{"compound": "V8CdIr7", "space_group": "Fmmm", "system": "close pair", "method": "HSE06", "density of electronic states g(E) within roughly 0.4 eV on either side of the Fermi level [states/eV per atom]": 0.606}
{"compound": "Sn2ScLa9", "space_group": "P4/mmm, no. 123", "method": "HISS", "density of electronic states g(E) within roughly 0.4 eV on either side of the Fermi level [states/eV per atom]": 1.066}
{"compound": "Ga4CdP4S", "space_group": "Cm, no. 8", "method": "PBEsol", "theoretical width of the largest electronic gap close to EF [eV]": 1.452, "theoretical energy gap between occupied and unoccupied states [eV]": 1.452}
{"compound": "La2Ir", "system": "(10-10) film, about 11 Å thick", "method": "r2SCAN", "WF [eV]": 2.49}
{"compound": "InRh5Sc4", "space_group": "P4/mmm, no. 123", "system": "neutral antisite Sc on the Rh sublattice (Sc_Rh) (next to 8 Sc), 40-atom cell, from the pure elements", "method": "SevenNet-l3i5 (machine-learned potential)", "formation enthalpy [eV]": 2.53}
{"compound": "InZn2AgSr", "space_group": "Imm2, no. 44", "method": "r2SCAN", "formation enthalpy [eV/atom]": -0.27}
{"compound": "PdMoTi2", "space_group": "P4/mmm, no. 123", "system": "W substituting for Mo (W_Mo), 1 in 8", "method": "r2SCAN", "density of electronic states g(E) within roughly 0.4 eV on either side of the Fermi level [states/eV per atom]": 0.697}
{"compound": "(100)-oriented AlGa2Ru3 surface", "space_group": "Cmmm, no. 65", "system": "8.4 Å film", "method": "AM05", "remark": "doubtful: it includes the strain energy of another functional's geometry", "surface energy per unit area [J m⁻²]": 2.26}
{"compound": "(101)-oriented Ga5PdRh4 surface", "space_group": "P4/mmm, no. 123", "system": "11.6 Å film", "method": "LDA", "remark": "doubtful: it includes the strain energy of another functional's geometry", "surface energy per unit area [J m⁻²]": 2.27}
{"compound": "Sb3O4Cl", "space_group": "P2/c", "method": "r2SCAN", "a [Å]": 9.811, "cell parameter along the b axis [Å]": 5.319, "c-axis lattice parameter [Å]": 5.643}
{"compound": "(110)-oriented CuNi2W surface", "space_group": "P4/mmm, no. 123", "system": "7.5 Å film", "method": "r2SCAN", "WF [eV]": 4.66}
{"compound": "Cu7Ni5", "space_group": "P3m1, no. 156", "system": "Pd substituting for Cu (Pd_Cu) (site 1 of 7), 14.3% Pd", "method": "HSE06", "density of electronic states g(E) within roughly 0.4 eV on either side of the Fermi level [states/eV per atom]": 0.302, "spin polarization near the Fermi level [%]": -24.50, "highest spin magnetic moment among all atomic sites [μB]": 1.208}
{"compound": "Cd2SeS", "space_group": "Cmmm", "method": "PBEsol", "average volume per atom [Å^3/atom]": 27.9}
{"compound": "Zn3LaSi", "space_group": "I4mm, no. 107", "method": "r2SCAN", "a [Å]": 4.199, "c-axis lattice parameter [Å]": 10.63, "mass per unit volume [g/cm³]": 6.432, "mean nearest-neighbour distance [Å]": 2.630, "smallest interatomic separation [Å]": 2.453}
{"compound": "LaYPd4Al2", "space_group": "P-6m2", "system": "Cd substituting for Al, 1 in 8", "method": "OFR2", "remark": "doubtful: it includes the strain energy of another functional's geometry", "energy of substitution [eV]": 0.89}
{"compound": "Y2Ge3", "space_group": "Immm, no. 71", "system": "neutral Ge vacancy (V_Ge) (9-fold site), 25-atom cell, Y-rich", "method": "PBEsol", "formation enthalpy [eV]": 0.06}
{"compound": "(100)-oriented SnGa2Pt7 surface", "space_group": "I4/mmm, no. 139", "system": "6.1 Å film", "method": "HSE06", "remark": "doubtful: it includes the strain energy of another functional's geometry", "surface energy per unit area [J m⁻²]": 1.64}
{"compound": "ZrScN2", "space_group": "R-3m, no. 166", "method": "PET-OMAD-S (machine-learned potential)", "Hill shear modulus [GPa]": 162.3, "VRH Young's modulus [GPa]": 391.8, "elastic modulus C11 [GPa]": 435.1, "elastic modulus C12 [GPa]": 108.5, "elastic modulus C13 [GPa]": 128.7, "elastic modulus C33 [GPa]": 404.6}
{"compound": "GaIn2N3", "space_group": "P31m, no. 157", "system": "neutral N vacancy (V_N) (next to 1 Ga and 3 In), 36-atom cell", "method": "PBEsol", "theoretical width of the largest electronic gap close to EF [eV]": 1.092, "theoretical energy gap between occupied and unoccupied states [eV]": 0.000}
{"compound": "Zn2CdMg2Se5", "space_group": "I-4m2, no. 119", "method": "HSE06", "average volume per atom [Å^3/atom]": 25.5}
{"compound": "ScGe2BiTe5", "space_group": "R3m", "method": "r2SCAN+rVV10", "formation enthalpy [eV/atom]": -0.46}
{"compound": "Sb2SeTe2", "space_group": "P2/m", "system": "sheet, 2 layers", "expt.": "bulk Sb2SeTe2 (R-3m): band gap = 0.34 eV (296 K, optical transmission)", "method": "HSE06+D3", "theoretical VBM–CBM gap [eV]": 0.73}
{"compound": "RuNi5", "space_group": "Pmmn", "system": "(010) surface, 3.7 Å film", "method": "r2SCAN", "total magnetic moment per atom [Bohr magnetons per atom]": 1.05}
{"compound": "InPt3Rh", "space_group": "Cmcm, no. 63", "method": "PBEsol", "density of electronic states g(E) within roughly 0.2 eV on either side of the Fermi level [states/eV per atom]": 0.992, "Hill shear modulus [GPa]": 75.21, "VRH Young's modulus [GPa]": 204.0, "polycrystalline Poisson's ratio ν (Hill average)": 0.356, "longitudinal acoustic velocity (polycrystalline average) [km s⁻¹]": 4.420, "transverse acoustic velocity vT in polycrystalline form [km s⁻¹]": 2.088}
{"compound": "CsKZnSn", "space_group": "Ama2", "system": "(010) surface, 12.3 Å film", "method": "HSE06", "remark": "doubtful: it includes the strain energy of another functional's geometry", "surface energy per unit area [J m⁻²]": 0.37}
{"compound": "GaAl5", "space_group": "P-3m1", "system": "Ge substituting for Ga, 1 in 4", "method": "PBEsol+D3(BJ)", "density of electronic states g(E) within roughly 0.4 eV on either side of the Fermi level [states/eV per atom]": 0.408}
{"compound": "delafossite YCuO2", "space_group": "R-3m", "system": "Br substituting for O, 1 in 14", "expt.": "undoped YCuO2 (phase not stated): optical gap = 3.5 eV", "method": "PBEsol", "theoretical width of the largest electronic gap close to EF [eV]": 2.404, "theoretical energy gap between occupied and unoccupied states [eV]": 0.000}
{"compound": "(010)-oriented ZnP2 surface", "space_group": "Pna2_1, no. 33", "system": "10.2 Å film", "expt.": "bulk ZnP2 (black modification (type 2)): band gap = 1.6 eV (single crystal, 2 K, from C exciton series, E parallel to c)", "method": "BEEF-vdW", "theoretical VBM–CBM gap [eV]": 0.00}
{"compound": "Si7C", "space_group": "Cm", "system": "P substituting for C (site 2 of 2), 1 in 4", "method": "r2SCAN", "a [Å]": 13.69, "cell parameter along the b axis [Å]": 3.734, "c-axis lattice parameter [Å]": 12.64, "average of the 4 shortest interatomic distances from the doping site [Å]": 2.373, "per-atom volume change ΔV/V0 [%]": 3.507}
{"compound": "CuMnZr2", "space_group": "P4/mmm, no. 123", "method": "PET-OMat-S (machine-learned potential)", "incompressibility [GPa]": 126}
{"compound": "Ta5Al3", "space_group": "Fmmm", "system": "neutral Al vacancy (9-fold site), 32-atom cell, Al-rich", "method": "r2SCAN", "formation enthalpy [eV]": 2.75}
{"compound": "(110)-oriented RhTa2Zr2 surface", "space_group": "I4/mmm, no. 139", "system": "9.4 Å film", "method": "BEEF-vdW", "density of electronic states g(E) within roughly 0.2 eV on either side of the Fermi level [states/eV per atom]": 0.940}